DFT results

spinel Yb2CdS4 by optB86b-vdW => volume 24.4 Å^3/atom; vs measured: volume = 24.24 Å³/atom (diffraction)
rhombohedral CsGeBr3 (R3m, No. 160), based on the r²SCAN-rVV10 crystal structure by B3LYP => calculated energy band gap 2.04 eV
baryte (BaSO4) by BLYP (remark: of the electrons alone, at long wavelengths) => refractive index 1.65, optical anisotropy Δn 0.0132; vs measured: refractive index = 1.637 (barite, single crystal, at 589 nm), size of the birefringence = 0.012 (baryte, single crystal, at 589 nm)
monazite NdPO4 by rVV10 => formation energy -3.12 eV per atom; vs measured: formation enthalpy = -1965 kJ/mol (monazite, powder, 298.15 K, high temperature drop solution calorimetry)
rocksalt DyAs by RPBE => volume 25.3 Å^3/atom; vs measured: volume = 24.14 Å³/atom (diffraction)
K3SbS4 (Cmc21) by HSE06+D3 (remark: the highest of several in any direction) => ω_LO(q → 0) 405 cm^-1
rhombohedral B4C (R-3m, No. 166) by revPBE+D3 => rigidity modulus μ of the isotropic aggregate 178 GPa, polycrystalline Young's modulus E 426 GPa, ν (polycrystalline) 0.194, elastic tensor component C11 511 GPa, elastic tensor component C12 123 GPa, elastic tensor component C13 72.3 GPa; vs measured: shear modulus = 190 GPa (300 K), Young's modulus = 450 GPa, Poisson's ratio = 0.17 (298 K)
CdO (Fm-3m) by r2SCAN0 => calculated minimum direct band gap 3.47 eV; vs measured: smallest direct gap = 2.3 eV (rock salt)
EuPO4 (P21/c, No. 14) by r2SCAN+rVV10 => cohesive energy E_coh 5.93 eV per atom
NaFeO2 (Pna21) by r2SCAN => cohesive energy E_coh 4.65 eV per atom
thenardite (Na2SO4) by r2SCAN0 => static ε_r 5.2; vs measured: static permittivity = 7.9 (298 K)
alpha-Sb5O7I by HSE06 => calculated energy band gap 3.70 eV; vs measured: optical gap = 3.3 eV (2MC, single crystal, 298 K, optical absorption edge)
hexagonal perovskite Ba5Ta4O15, single point on the r2SCAN geometry by QSGW => calculated minimum direct band gap 6.15 eV
stibnite Sb2S3 (Pnma), on the r2SCAN+rVV10 structure by PBEsol (remark: on the structure from r²SCAN+rVV10) => electronic dielectric constant 12.8; vs measured: electronic permittivity = 9.5 (along c, 320 K, infrared reflectance)
Co3O4 (Fd-3m, No. 227) by PBE+U (remark: the highest of several) => ω_LO(q → 0) 675 cm^-1
W18O49 (P2/m, No. 10) by MS2 => lattice parameter a 14.047 Å, b-axis lattice constant 3.784 Å, lattice parameter c 17.713 Å, lattice angle β 110.62 deg; vs measured: a = 18.318, b = 3.783, c = 14.028 Å (diffraction structure refinement, on the paper's own axes)